Within GGA-PBEsol, a neutral Mn-site vacancy in Cu₂MnSiS₄ (I-42m) (32-site supercell) is found to have a calculated largest gap near EF of 0.277 eV and a calculated E_gap (HOMO-LUMO) of 0.000 eV.
Within r2SCANh, Sn-site Cd in ilmenite zinc metastannate (with 25% cadmium) is found to have a calculated largest gap near EF of 1.807 eV, a calculated E_gap (HOMO-LUMO) of 0.899 eV, a net spin magnetization integrated over the cell of 2 Bohr magnetons and a maximum local spin moment of 0.301 Bohr magnetons. As measured, undoped ZnSnO3 (R-3) has an optical gap of 3.7 eV (at an unstated temperature, by optical absorption).
Sc₂Te₃ (scandium(III) telluride) (C2/m) was studied in HSE, where its calculated largest gap near EF equals 0.642 eV and its calculated E_gap (HOMO-LUMO) equals 0.642 eV.
Within HSE, O-site As (next to 1 Bi and 2 Mg) in MgBi₂O₄ (C2/m) (on 1 of 16 sublattice sites) is found to have a calculated largest gap near EF of 0.701 eV, a calculated E_gap (HOMO-LUMO) of 0.701 eV, a net spin magnetization integrated over the cell of 1 Bohr magnetons and a maximum local spin moment of 0.511 Bohr magnetons.
NaBa₄CuC₂O₁₀ (I-42m) was studied in evGW0@r2SCAN, where its calculated largest gap near EF equals 3.916 eV and its calculated E_gap (HOMO-LUMO) equals 3.916 eV.
CsHg₂InTe₄ (I222) was studied in r2SCAN+D3(BJ)-ATM, where its calculated largest gap near EF equals 1.736 eV and its calculated E_gap (HOMO-LUMO) equals 1.736 eV.
S substituting for O (next to 1 Bi and 2 Y) in YBiO4 (P2/c) (1 in 16) was studied in HISS (remark: doubtful: the cell isn't fully relaxed), where its calculated largest gap near EF equals 2.751 eV and its calculated E_gap (HOMO-LUMO) equals 2.751 eV.
Mg-site Re in wurtzite magnesium telluride (on 1 of 24 sublattice sites) was studied in HSE, where its calculated largest gap near EF equals 2.385 eV, its calculated E_gap (HOMO-LUMO) equals 2.385 eV, its net spin magnetization integrated over the cell equals 5 Bohr magnetons and its maximum local spin moment equals 3.931 Bohr magnetons. When undoped MgTe (β, wurtzite, P63mc) is measured, the band gap is 3.49 eV (direct).
A neutral P-site vacancy (site 4 of 5) in Ga₅Al₂P₅As₂ (Cm) (28-site supercell) was studied in SCAN+rVV10, where its calculated largest gap near EF equals 0.603 eV and its calculated E_gap (HOMO-LUMO) equals 0.000 eV.
wurtzite zinc(II) selenide (P6₃mc) was studied in r2SCAN+rVV10, where its calculated largest gap near EF equals 1.929 eV and its calculated E_gap (HOMO-LUMO) equals 1.929 eV. Experimentally, it has a band gap of 2.8 eV (wurtzite, 300 K, direct).
Within B3PW91, Zn-site Sc in zinc-blende ZnTe (on 1 of 16 sublattice sites) (remark: doubtful: the moment doesn't fit the electron count, so bands are partly filled on this k-mesh) is found to have a calculated largest gap near EF of 2.128 eV, a calculated E_gap (HOMO-LUMO) of 0.000 eV, a net spin magnetization integrated over the cell of 0.750 Bohr magnetons and a maximum local spin moment of 0.460 Bohr magnetons. Measurements on undoped ZnTe (F-43m) find a band gap of 2.26 eV.
Nb-site Mn (3-fold site) in hexagonal perovskite Ba₅Nb₄O₁₅ (on 1 of 4 sublattice sites) was studied in GGA-PBEsol, where its calculated largest gap near EF equals 1.125 eV and its calculated E_gap (HOMO-LUMO) equals 0.000 eV. When undoped Ba5Nb4O15 (P-3m1) is measured, the band gap is 3.91 eV (powder, diffuse reflectance onset).